Computed values

According to rVV10, C6H2Br2N2O (space group P212121) (at 1 GPa) has an average volume per atom of 13.0 Å3/atom. Experimentally, C6H2Br2N2O (P212121) at ambient pressure has a volume of 13.87 Å³/atom (200 K, diffraction).

At the HSE06+D3(BJ) level, Nb2ReS4Se2 (space group P3m1, trigonal) (remark: doubtful) shows a spin polarisation of the electronic states near the Fermi level of -12.20 %.

According to DFT-r2SCAN, In4Co (space group Ibam, orthorhombic) has a density of states within about 0.2 eV of the Fermi energy of 0.423 states/eV per atom.

At the DFT-HSE06 level, Sc2FeAl4Si2 (space group I4/mmm, tetragonal) shows a calculated Eg of 0.00 eV.